Measurements on RuO2 (P42/mnm) find a bulk modulus of 270 GPa (single crystal, high-pressure single-crystal X-ray diffraction). Calculations on rutile-type RuO2 with DFT (r2SCAN) yield a bulk modulus B0 of 264 GPa.

Calculations on Si39C41 in Pm with hybrid DFT (HSE06) yield a magnetization M of 0.0 μ_B/atom.

Calculations on cubic NaLa3SiS3 in I4_132 with hybrid DFT (HSE06) yield a calculated bandgap of 0.2 eV.

With derived from the filling of voids (a learned potential's choice of filling), we obtain for triclinic VSi2O6 in P-1 (element: Li) a Li intercalation capacity of 65 mAh/g.